First-principles data

When rhombohedral ordered Sc₀.₅In₀.₂₅Al₀.₂₅N (R3m) is calculated with PET-OMAD-S (machine-learned potential) (remark: without LO-TO splitting), the maximum zone-center phonon frequency (no LO-TO splitting) is 679 cm^-1.
When rhombohedral Ga₅Al₂SbAs₆ (R3m) (+3% uniaxial strain along [11-20], other dimensions held) is calculated with rev-vdW-DF2, the computed energy gap is 0.0 eV.
When rhombohedral CdZn₄O₂Te₃ (R3m) is calculated with r²SCAN, the cell volume per atom is 22 A^3/atom.
We ran r2SCAN+rVV10 on orthorhombic ordered TlI₀.₅Cl₀.₅ (Amm2) (+0.5% biaxial strain in the (001) plane) (remark: without LO-TO splitting) and found that its maximum zone-center phonon frequency (no LO-TO splitting) is 107 cm^-1.
When tetragonal KMgBi (P4/nmm) is calculated with HSE06, the computed energy gap is 1.0 eV. Measurements on it find a band gap of 0.02 eV (single crystal, 5.2 K, scanning tunnelling spectroscopy).
We ran HSE12s+SOC on cubic CaYRh₂ (Fm3̄m) and found that its electronic density of states near the Fermi level (within about 0.2 eV) is 0.304 states/eV per atom and its ⟨vF⟩ is 8.801 10⁵ m/s.
When orthorhombic CrPt₂ (Immm) is calculated with HSE06 (remark: not the ground state; doubtful), the compression modulus is 282 GPa.
We ran r²SCAN on trigonal Lu₂HfN₃ (P3̄m1) (on the lattice of Y2HfN3) (remark: without LO-TO splitting) and found that its maximum zone-center phonon frequency (no LO-TO splitting) is 487 cm^-1.
When monoclinic CaLaAl₂Si₂ (C2/m) is calculated with HSE06, the electronic density of states near the Fermi level (within about 0.4 eV) is 0.351 states/eV per atom.
We ran HISS on CaNiZnAl2 (I4mm) and found that its computed energy gap is 0.0 eV.
When rhombohedral NaIrSe₂ (R3̄m) is calculated with PET-OMAD-S (machine-learned potential), the isotropic shear modulus μ (Hill approximation) is 27.84 GPa, the Hill-averaged Young's modulus is 71.66 GPa, the elastic modulus C11 is 140.5 GPa, the elastic modulus C12 is 49.18 GPa, the elastic modulus C13 is 33.17 GPa and the elastic modulus C33 is 54.65 GPa.
We ran AM05 on NaLuS2 (R-3m) (+1.5% biaxial strain in the (0001) plane) and found that its strain energy Es is 3.577 meV/atom and its mean in-plane normal stress in the tension-positive convention is 1.786 GPa.
We ran HSE06 on rhombohedral Al₆Si₅ (R3̄c) and found that its lattice parameter a is 11.28 Å, its lattice constant c is 11.47 Å, its theoretical density is 2.381 g cm⁻³, its mean distance to the closest neighbouring atom is 2.458 Å, its shortest Si–X distance (X in the first shell) is 2.371 Å and its maximum distance from Si to its first-shell neighbors is 2.597 Å.
When rhombohedral Zr₂AgAl₃ (R3̄m) is calculated with GGA-PBEsol, the elastic modulus C33 is 240.0 GPa, the elastic modulus C44 is 75.94 GPa, the orientationally averaged unscreened plasma frequency is 2.763 eV, the free-carrier plasma energy in the ab plane is 2.794 eV, the Drude plasma frequency for light polarized along c is 2.701 eV and the ρ × λ (directional average) is 20.51 10⁻¹⁶ Ω m².
We ran r2SCAN0 on monoclinic Zn₂HgPI₃ (Pm) and found that its computed min. direct gap is 3.387 eV.
When tetragonal ScPt₂Zn (I4/mmm) (-0.75% uniaxial strain along [100]) is calculated with r²SCAN, the cell volume per atom is 16 A^3/atom.
When β1-Cu₃Al (Fm3̄m) (+1% uniaxial strain along [001]) is calculated with EAM (force field), the strain energy Es is 0.027 meV/atom and the uniaxial stress (tension positive) is 0.050 GPa.
When rhombohedral FePb₃SeTe₃ (R3m) is calculated with HSE06 (remark: not the ground state; doubtful: the run may have ended in a false, metastable or unconverged electronic or spin state), the computed energy gap is 0.0 eV.
When L21 NbRu₂Al (+1.5% uniaxial strain along [111]) is calculated with r²SCAN, the lowest ω_opt(Γ) (< 0 if imaginary) is 196.2 cm^-1.
When rhombohedral Cd₂Pt₃Si (R3̄m) is calculated with RPA@r2SCAN, the heat of formation is -0.5 eV/atom.
When trigonal Ga₂NAs (P3m1) (+1% biaxial strain in the (0001) plane, other dimensions held) is calculated with r²SCAN, the bulk resistivity at room temperature is 50 micro-ohm cm.
We ran GGA-PBEsol on monoclinic ordered CaAl₂Se₀.₅S₃.₅ (Pm) and found that its mean electronic dielectric constant ε∞ is 5.349 and its static refractive index n(0) averaged over directions is 2.313.
We ran r2SCAN+SOC on antiperovskite Co₄N (+3% biaxial strain in the (111) plane) and found that its electronic density of states near the Fermi level (within about 0.2 eV) is 0.880 states/eV per atom, its maximum local spin moment is 2.094 μ_B and its maximum absolute site-resolved orbital moment m_orb is 0.088 μ_B. In experiments on Co4N (Pm-3m), the ordered moment is 1.48 μB (film, for Co, 300 K, XMCD).
We ran HSEsol on rhombohedral Bi₂Se₃ (-4.5% uniaxial strain along [0001], other dimensions held) and found that its computed min. direct gap is 0.455 eV. In the lab, unstrained Bi2Se3 (tetradymite, R-3m) shows a band gap of 0.27 eV (298 K).